With PBE, we obtain for Al₂Pt₇Y₃ in R3̄m, rhombohedral an E_f of -1.09 eV/atom.

With r2SCAN, we obtain for HgK₂O₂ in I4/mmm, tetragonal a calculated E_gap of 2.49 eV.

Calculations on EuIr2As2 in I4/mmm with r2SCAN yield a mass density of 11.65 g/cm³, a cohesive energy Ec of 5.15 eV/atom and a DOS(EF) of 0.41 per eV per atom.

With r2SCAN, we obtain for GaCu₄NaO₄ in I4₁/a, tetragonal a mass density of 4.05 g/cm³, an energy above the convex hull of competing phases of 151 meV atom⁻¹ and a cohesive energy Ec of 4.06 eV/atom.

With PBE, we obtain for LiRuGe in P4/nmm an E_f of -0.23 eV/atom.

Calculations on LaY6Pd3 in P63mc with PBE yield a mass density of 5.96 g/cm³, an energy above the convex hull of competing phases of 31 meV atom⁻¹, a cohesive energy Ec of 4.58 eV/atom and a DOS(EF) of 1.60 per eV per atom.

Calculations on lithium nitride in R3m, rhombohedral with r2SCAN yield a volume per atom of 8.5 Å^3/atom. As measured, Li3N (P6/mmm) has a volume of 11.36 Å³/atom (diffraction).

Calculations on Fe₃ZnO₆ in R3̄, rhombohedral with r²SCAN+U yield an E_f of -1.54 eV/atom.